When Zr2TiS4Se2 [P3m1] (+3% uniaxial strain along [11-20]) is calculated with HSE06+D3, the calculated smallest direct gap is 0.689 eV, the energy relative to the unstrained cell is 7.267 meV/atom and the uniaxial stress, positive in tension is 3.401 GPa.
We ran r2SCAN on rhombohedral LuSF [R-3m] (sheared by +1.12% between the [0001] and [11-20] axes) and found that its static dielectric constant is 14.
We ran r2SCAN on rhombohedral ScCuF6 [R-3m] and found that its magnetic moment is 0.2 μB per atom.
We ran PBEsol on In2Ga2AsSb3 [R-3m] (-2.25% uniaxial strain along [0001], other dimensions held) (remark: doubtful) and found that its density of states within about 0.2 eV of the Fermi level is 0.570 states/eV per atom.
We ran PBEsol on tetragonal BAl4P4As [I-4] and found that its static dielectric constant is 11.
We ran GW (G0W0 from r2SCAN) on dolomite CaMgC2O6 [R-3] ([11-20] axis strained uniaxially by -0.8%) and found that its calculated band gap is 8.7 eV.
We ran PBEsol on Mn2SnPb3 [Fmm2] (-1.2% biaxial strain in the (001) plane) and found that its volume is 21 Å³ per atom.
When trigonal YZrSbO6 [P312] is calculated with LDA, the calculated band gap is 3.3 eV.
When monoclinic Pt3Ni4 [C2/m] is calculated with PBEsol+DMFT, the largest lasting moment of a d shell in the paramagnet is 0.348 μB, the largest instantaneous moment of a d shell is 1.064 μB and the mass enhancement of the quasiparticles is 1.796.
We ran r2SCAN on tetragonal Ti2Ag3 [I4/mmm] (pressure: 15 GPa) and found that its volume is 16 Å³ per atom.
We ran r2SCAN on CsIrS2 [R3m] and found that its elastic constant C13 is 38.91 GPa, its elastic constant C33 is 112.4 GPa, its elastic constant C44 is 31.16 GPa, its Poisson's ratio (Hill average) is 0.268, its longitudinal speed of sound in a polycrystal is 4.287 km/s and its transverse speed of sound in a polycrystal is 2.413 km/s.
We ran PBEsol on tetragonal KNaCu2C4 [P4/mmm] and found that its volume is 20 Å³ per atom.
When tetragonal Co2Pt4AuCu [P4mm] ((110) biaxial strain, ε = -1.5%) is calculated with r2SCAN, the magnetic moment is 0.7 μB per atom.
We ran PBEsol+DMFT on monoclinic MoPO5 [C2/c] (pressure: 6 GPa) and found that its calculated band gap is 0.0 eV.
We ran HSE06 on Pb5STe2Se2 [Imm2] (+0.5% uniaxial strain along [010]) and found that its calculated band gap is 0.8 eV.
When VMoNi8 [P4/m] (-1.6% uniaxial strain along [100]) is calculated with PET-OMat-S (machine-learned potential), the volume is 11 Å³ per atom.
When trigonal ZrPt2S2Se4 [P3m1] is calculated with r2SCAN+D3(BJ), the volume is 22 Å³ per atom.
When monoclinic Hf3SSe3Te2 [Cm] is calculated with MACE-MPA-0 (machine-learned potential) (remark: doubtful: it includes the strain energy of another functional's geometry), the formation energy is -1.2 eV per atom.
When orthorhombic Mg2Cd3S3Se2 [Imm2] ([001] axis strained uniaxially by -0.5%) is calculated with PBEsol, the electron effective mass is 0.15 electron masses.
We ran HSE06+D3 on rhombohedral PbZnTe2 [R3m] ((0001) biaxial strain, ε = -2%) and found that its strain normal to the (0001) plane is 1.767 %.
We ran HSE06 on HfSn4S8Se2 [P3m1] and found that its calculated band gap is 1.3 eV.
We ran WC on hexagonal Cu6Pd2BiSb [P-6m2] (remark: doubtful) and found that its density of states within about 0.2 eV of the Fermi level is 0.359 states/eV per atom.
When Nb3Zr2W3 [Immm] is calculated with PET-MAD-S 1.6 (machine-learned potential), the bulk modulus is 145 GPa.
We ran PBEsol on L1₂-ordered Pt3Ag ([110] axis strained uniaxially by +1%) and found that its mean Fermi velocity is 4.297 10⁵ m/s, its energy relative to the unstrained cell is 0.748 meV/atom and its uniaxial stress, positive in tension is 1.693 GPa.
When tetragonal Nb4MoSi3 [I4/mcm] is calculated with r2SCAN, the lattice constant a is 9.961 Å, the lattice constant c is 5.031 Å, the density is 7.342 g/cm³ and the mean distance to the nearest neighbour is 2.599 Å.
When orthorhombic Li2HgGeS2Se2 [Fmm2] (in the Li2HgSiS2Se2 lattice) is calculated with r2SCAN, the shear modulus (Hill average) is 17.23 GPa, the Young's modulus (Hill average) is 45.82 GPa, the Poisson's ratio (Hill average) is 0.329, the longitudinal speed of sound in a polycrystal is 3.780 km/s and the transverse speed of sound in a polycrystal is 1.907 km/s.
When monoclinic In5AlNAs5 [Cm] is calculated with PET-OMat-S (machine-learned potential), the shear modulus (Hill average) is 26.71 GPa, the Young's modulus (Hill average) is 68.89 GPa, the Poisson's ratio (Hill average) is 0.290, the Vickers hardness (empirical estimate) is 4.033 GPa, the longitudinal speed of sound in a polycrystal is 4.124 km/s and the transverse speed of sound in a polycrystal is 2.244 km/s.
We ran LDA on N [P-1] (+1.5% uniaxial strain along [010], other dimensions held) and found that its electron effective mass is 1.36 electron masses.
We ran HSE06+D3 on trigonal Hf2ZrSn2Se10 [P-3m1] (ε_biax = +2% in the (0001) plane, all other strains zero) and found that its mean distance to the nearest neighbour is 2.698 Å, its shortest distance from Hf to its first shell of neighbours is 2.685 Å and its longest distance from Hf to its first shell of neighbours is 2.686 Å.
When Ba3GeTe4 [P4/mmm] is calculated with MACE-MPA-0 (machine-learned potential), the shear modulus (Hill average) is 17.48 GPa, the Young's modulus (Hill average) is 44.36 GPa, the elastic constant C11 is 56.82 GPa, the elastic constant C12 is 32.82 GPa, the elastic constant C13 is 6.89 GPa and the elastic constant C33 is 80.99 GPa.
When tetragonal Sr3Ru2O7 (sheared by +3.6% between the [110] and [001] axes) is calculated with HSE06, the magnetic moment is 0.3 μB per atom.
Experimentally, unstrained C8H5ClN4 (P-1) has a volume of 11.48 Å³/atom (187 K, diffraction). When triclinic C8H5ClN4 [P-1] ((001) biaxial strain, ε = +1%) is calculated with rVV10, the volume is 11 Å³ per atom.